Calculated properties

When YAg2Pb2 (I4/mmm) is calculated with PET-OMAD-S (machine-learned potential), the B$_{0}$ is 64 GPa.
We ran PET-OMat-S (machine-learned potential) on half-Heusler MnNiSb (under biaxial strain of +1.5% in the (001) plane) and found that its average volume per atom is 17.5 Å^3/atom. As measured, unstrained MnNiSb (F-43m) has a volume of 17.23 Å³/atom (diffraction).
When Pd$_{2}$ZrSb (No. 194) is calculated with PET-OMat-S (machine-learned potential), the C$_{44}$ is 44.35 GPa, the polycrystalline Poisson's ratio ν (Hill average) is 0.391, the polycrystalline longitudinal sound velocity is 4.375 km/s, the polycrystalline transverse sound velocity is 1.850 km/s and the elastic-constant Debye temperature T$_{D}$ is 233.6 K.
We ran DD-RSH-CAM on C$_{5}$H$_{10}$F$_{6}$N$_{2}$O$_{4}$Se$_{2}$ (No. 14) (constrained to the C$_{5}$H$_{10}$F$_{6}$N$_{2}$O$_{4}$S$_{2}$ lattice) and found that its calculated VBM–CBM gap is 8.53 eV.
When WMo2Ni2 (I4mm) (-0.8% uniaxial strain along [001]) is calculated with WC, the density of states within about 0.2 eV of the Fermi energy is 0.356 states/eV per atom.
We ran r2SCAN+SOC on InB2NSb2 (P3m1) and found that its density of states within about 0.2 eV of the Fermi energy is 0.070 states/eV per atom.
When SnW$_{2}$S$_{6}$ (No. 156) is calculated with DFT (r2SCAN) (remark: doubtful: the gap is so narrow that the bands may be crossed or inverted), the calculated lowest direct bandgap is 1.449 eV.
We ran DFT (PBEsol) on Y2ZnMnO6 (C2/m) (spins ferromagnetic) and found that its unit-cell parameter a is 9.276 angstrom, its unit-cell parameter b is 5.283 angstrom, its lattice parameter c is 5.356 angstrom, its crystallographic density D$_{x}$ is 5.996 g/cm³, its mean distance to the closest neighbouring atom is 1.964 angstrom and its β (conventional cell) is 123.7 °.